First-principles data

SOGGA run on silicon diselenide (C2/m, monoclinic) finished: mean atomic volume = 20.0 Å³ per atom; vs experimental value: SiSe2 (Ibam): volume = 28.28 Å³/atom (diffraction)
rigid-ion Morse (force field) run on Sc2O3 (C2/m), +2.4% shear strain between [001] and [010] finished: energy difference ΔE with respect to the unstrained lattice = 1.392 meV per atom, shear stress = 1.520 GPa
r²SCAN+D3(BJ) run on W2SnS5Te (Cm) finished: average electron effective mass = 1.29 mₑ
LAK run on Pb3GeO8 (P2), -4.5% biaxial strain in the (001) plane (remark: doubtful: so small a gap may close between the k-points) finished: theoretical E_g = 0.05 eV
rev-vdW-DF2 run on TiTaW4 (F-43m, cubic) finished: density of electronic states g(E) within roughly 0.2 eV on either side of the Fermi level = 0.542 states/eV per atom
PBE0 run on IrAgS4 (P2/m, monoclinic) finished: mean atomic volume = 18.8 Å³ per atom
r²SCAN+D3(BJ) run on C2H4FNS (P-1, triclinic), at 3 GPa (remark: doubtful: this method may have relaxed the cell to another structure than the given one) finished: theoretical smallest valence-to-conduction band gap at the same k-point = 3.113 eV
PBEsol run on Ba3La6Fe2Co (P-31m, trigonal) finished: formation enthalpy = 0.08 eV per atom
LDA run on ZnSn3O4 (I4mm, tetragonal) finished: orientationally averaged effective hole mass (harmonic average) = 1.022 mₑ
PET-OMat-S (machine-learned potential) run on Pt7Co4 (P-1, triclinic) finished: incompressibility = 200 GPa
PBEsol run on TlCu2BiCl6 (R-3, rhombohedral) (remark: doubtful) finished: average electron effective mass = 0.51 mₑ
LDA run on sinoite (disilicon dinitride oxide), +1.2% shear strain between [100] and [001] finished: theoretical smallest valence-to-conduction band gap at the same k-point = 5.168 eV
HSE03 run on tungsten ditelluride (P-6m2, hexagonal), -1.5% biaxial strain in the (0001) plane finished: theoretical smallest valence-to-conduction band gap at the same k-point = 1.452 eV
PET-OMat-S (machine-learned potential) run on Cu4RuAl5 (P4/mmm, tetragonal) finished: incompressibility = 132 GPa
HSE06 run on Mg3Al2SiO8 (Cm, monoclinic), +1% biaxial strain in the (010) plane, other dimensions held finished: theoretical E_g = 5.20 eV
r2SCAN run on LuV4Cu3O12 (Im-3, cubic) finished: incompressibility = 242 GPa
SCAN run on Sc3CuPt (P2/m, monoclinic) (remark: doubtful: it includes the strain energy of another functional's geometry) finished: formation enthalpy = -0.75 eV per atom
LDA run on GeSSe (P2, monoclinic) finished: lowest optical-branch frequency at the BZ center (negative for an imaginary mode) = 53.76 1/cm
vdW-DF3-opt2 run on C6H8N8O8 (C2/m), at 4.5 GPa finished: theoretical E_g = 0.87 eV
HSE06 run on ordered Ba0.2Ca0.8Te0.6Se0.4 (Cm, monoclinic), +2.4% biaxial strain in the (010) plane, other dimensions held finished: theoretical E_g = 2.39 eV
PBEsol run on InGeSb (Cm, monoclinic) finished: mean atomic volume = 24.1 Å³ per atom
SevenNet-0 (machine-learned potential) run on MAX-phase Zr2InN, +1.6% biaxial strain in the (0001) plane finished: mean atomic volume = 17.9 Å³ per atom
HSE06 run on NbPd2 (Immm), +1% uniaxial strain along [100] finished: mean atomic volume = 15.5 Å³ per atom
r2SCAN run on Ir7RhNi2 (P3m1, trigonal), -1.5% uniaxial strain along [0001] (remark: doubtful: the average over energy may be far from the value at the Fermi level itself, and can even change the other way) finished: density of electronic states g(E) within roughly 0.2 eV on either side of the Fermi level = 1.274 states/eV per atom